First-principles data

formula	symmetry	case	functional	remark	result	measured
Sc2Si2O7	P21/m	-	hybrid DFT (HSE06)	-	calculated band gap 6.57 eV	-
body-centered cubic elemental silver	-	-	WC	-	volume 16.9 Å³ per atom	Ag (Fm-3m): volume = 17.06 Å³/atom (diffraction)
copper indium diselenide	P3m1	(0001) biaxial strain, ε = +2%	B3LYP	doubtful: the k-mesh, or the interpolation on it, may be too coarse	calculated smallest direct gap 0.440 eV	unstrained CuInSe2 (chalcopyrite, I-42d): band gap = 1.02 eV (approximate)
alpha-TeVO$_{4}$	P2$_{1}$/c	uniaxial strain ε = +3% along [100]	DFT (PBE)	doubtful	hole mass (harmonic mean over directions) 4.112 m_e	-
rhombohedral antimony	-	4.5 GPa	DFT (PBEsol)	-	mean Fermi velocity 6.982 10⁵ m/s; melting point 714.8 K	Sb (R-3m) at ambient pressure: melting point = 630 °C, or 903 K (approximate)
Al$_{2}$GaYN$_{4}$	P$\bar{4}$2m	-	PET-OMat-S (machine-learned potential)	without LO-TO splitting	highest zone-center phonon 687 cm⁻¹	-
carbon	R$\bar{3}$	-	WC	doubtful: it includes the strain energy of another functional's geometry	energy relative to the diamond structure 807.7 meV/atom	-
In$_{3}$Br$_{2}$I	P$\bar{6}$m2	-	DFT (PBEsol)	doubtful	mean electronic relative permittivity 7.177; long-wavelength refractive index (mean over directions) 2.679	-
Al2PAs	R3m	-2.4% biaxial strain in the (0001) plane	DFT (r2SCAN)	-	volume 21.0 Å³ per atom	-
Mo$_{2}$WTaS$_{8}$	P$\bar{6}$m2	-	GFN1-xTB (tight binding)	-	lowest optical phonon at the zone centre (negative if imaginary) 12.27 cm⁻¹	-
ordered HgSe$_{0.5}$S$_{0.5}$	P$\bar{4}$m2	-	DFT (r2SCAN)	doubtful	formation energy -0.21 eV per atom	-
Hf4AlN3	P63/mmc	-	revPBE	-	density of states within about 0.4 eV of the Fermi level 0.240 states/eV per atom	-